Simulation summary

InGaO3 (R-3)
functional: PET-OMat-S (machine-learned potential)
mean atomic volume: 11.6 Å³ per atom
lab value: InGaO3 (P63/mmc): volume 11.42 Å³/atom (diffraction)

ferroelectric LiTaO3 (R3c), +1.2% biaxial strain in the (11-20) plane
functional: PET-OMAD-S+D3(BJ) (machine-learned potential)
mean atomic volume: 10.4 Å³ per atom
lab value: unstrained LiTaO3 (R3c): volume 10.57 Å³/atom (293 K, diffraction)

NbIr (P4/mmm)
functional: r2SCAN
mean atomic volume: 15.9 Å³ per atom
lab value: volume 15.65 Å³/atom (diffraction)

Ca2CoAg (P4/mmm), (001)-plane biaxial strain: +1%
functional: PBEsol
mean atomic volume: 21.5 Å³ per atom

tetragonal PbTiO3 (P4mm), (001)-plane biaxial strain: +0.8%
functional: PET-MAD-S 1.6 (machine-learned potential)
mean atomic volume: 13.0 Å³ per atom
lab value: unstrained PbTiO3 (P4mm): volume 12.63 Å³/atom (diffraction)

BaSrTi2O6 (Fm-3m), (001)-plane biaxial strain: +1%
functional: rigid-ion Morse (force field)
mean atomic volume: 12.6 Å³ per atom

nevskite (BiSe), (0001)-plane biaxial strain: -0.8%
functional: PBE+D3(BJ)
mean atomic volume: 28.8 Å³ per atom
lab value: unstrained BiSe (Fm-3m): volume 26.87 Å³/atom (diffraction)

TaNbC2 (C2/m), R-3m-type ordering
functional: PET-MAD-S 1.6 (machine-learned potential)
mean atomic volume: 11.2 Å³ per atom